Calculated properties

Q: What does r2SCAN0 give for Co3Sn2S2 (space group R-3m)?
A: The average volume per atom is 17 Å³ per atom.
In the lab, it shows a volume of 15.54 Å³/atom (diffraction).

Q: What does r2SCAN+rVV10 give for rutile zinc fluoride (space group No. 136)?
A: The bulk modulus is 120 GPa.
Experimentally, ZnF2 (P42/mnm) has a bulk modulus of 105.2 GPa (adiabatic).